Calculated properties

r2SCAN+rVV10 predicts that cubic K₂Sn₂O₃ has a volume of 20.3 A^3/atom. Experimentally, K2Sn2O3 (R-3m) has a volume of 21.28 Å³/atom (diffraction).

HSE06 predicts that Ge₂TeS (space group P6₃mc, #186) has a calculated VBM–CBM gap of 0.76 eV.

r2SCAN predicts that LaCo₂Ge₂ (space group I4/mmm, #139) has a calculated VBM–CBM gap of 0.00 eV.

r2SCAN predicts that Ir2Cu3 (space group P-3m1) has a volume of 12.9 A^3/atom.

r2SCAN+rVV10 predicts that Ca₃MgTe₄ (space group R3̄m, #166) has a net magnetization of 0.00 μB/atom.

r2SCAN predicts that the Ba₃Nb₄O₁₃(001) surface (space group P4/mmm, #123) has an ionisation energy of 9.52 eV.

r2SCAN gives a neutral Re vacancy in RePt (space group R-3m) (Re-rich) a formation energy of 1.79 eV.

HSE06 gives ScInAl₂O₆ (space group P2/m, #10) a calculated min. direct gap of 5.14 eV.

r2SCAN predicts that CaAu₂HfO₄ (space group C2/c, #15) has a volume of 15.3 A^3/atom.

r2SCAN predicts that Ti₃Ta₂₂Hg₅ (space group P4, #75) has a ΔEf of 0.02 eV per atom.

r2SCAN gives NiPd₂Ag₂Al₂ (space group I4/mmm, #139) a calculated VBM–CBM gap of 0.00 eV.

r2SCAN+rVV10 gives AgCO₂ (space group P2₁/c, #14) a density of 5.42 g cm⁻³, an energy above the lowest-energy combination of other phases of 174 meV atom⁻¹ and a cohesion energy of 4.99 eV per atom.

r2SCAN+rVV10 gives the Ca₃Mg₅F₁₆(110) surface (space group P2/c, #13) a γ_surf of 0.88 J m-2.

a learned potential, on a structure that the potential relaxed and DFT didn't gives Cu2Ni2Te5Se (space group Pmmn) a volume after relaxation with a machine-learning interatomic potential instead of DFT of 22.40 A^3/atom, a MLIP formation energy (MLIP-relaxed structure, no DFT relaxation) of -0.152 eV per atom and a machine-learned force field energy above the hull of competing phases (MLFF-optimised geometry, not optimised by DFT) of 87 meV atom⁻¹.

r2SCAN gives ScCoRuSi (space group F4̄3m, #216) a volume of 13.1 A^3/atom.

r2SCAN gives ScTi₂Mo₂Tc₂ (space group R3̄m, #166) a net magnetization of 0.00 μB/atom.

r2SCAN gives Sr₂LuGaSe₅ (space group Cmc2₁, #36) a ΔEf of -1.85 eV per atom.

r2SCAN+D4 predicts that ZrBi₃ (space group P2₁/m, #11) has a net magnetization of 0.00 μB/atom.

r2SCAN+U predicts that Sr2Ca3V3O13 (space group P21/m) has a site magnetic moment (max.) of 0.87 Bohr magnetons, a volume magnetization μ0M of 0.00 T and a magnetic energy difference ΔE = E_other − EFM (lowest-energy other order) of -8 meV per magnetic atom.

r2SCAN gives KMn2Fe8GaAs4 (space group P4/m) a site magnetic moment (max.) of 3.34 Bohr magnetons, a volume magnetization μ0M of 1.32 T, an absolute value of the spin polarization at EF of 22 % and a magnetic energy difference ΔE = E_other − EFM (lowest-energy other order) of 24 meV per magnetic atom.

rev-vdW-DF2 predicts that GeC11F24 (space group Pc) (no spin) has a ΔEf of -1.23 eV per atom.

HSE06 gives La₂UO₆ (space group Fddd, #70) a calculated min. direct gap of 3.14 eV.

r2SCAN+rVV10 gives the As₄S₅(001) surface (space group P2₁/m, #11) a γ_surf of 0.19 J m-2.

r2SCAN gives HfNbGe (space group P6₃/mmc, #194) a net magnetization of 0.00 μB/atom.

r2SCAN gives the KNb₂O₄(010) surface (space group Pmmn, #59) a work function φ of 0.53 eV.

r2SCAN gives Cu₁₆Se₃S₅ (space group P2, #3) a net magnetization of 0.00 μB/atom.

HSE06 predicts that La₅Y₃O₁₂ (space group P1, #1) has a volume of 16.9 A^3/atom.

r2SCAN+rVV10 predicts that BiIn2O2F5 (space group Pnma) has a volume of 13.6 A^3/atom.

DD-r2SCANH with spin-orbit coupling gives CsNbSe₂ (space group P6₃/mmc, #194) a calculated VBM–CBM gap of 0.72 eV.

r2SCAN predicts that LiSrBeO(BO3) (space group P31c) has a ΔEf of -2.81 eV per atom.

r2SCAN gives the (01-1) surface of Na8GaAl4HSi6BO26F (space group P1) (remark: may be polar) a γ_surf of 1.06 J m-2.

r2SCAN gives Ti₂WN₄ (space group Cmmm, #65) a shear modulus of 156 GPa and an E-modulus of 381 GPa.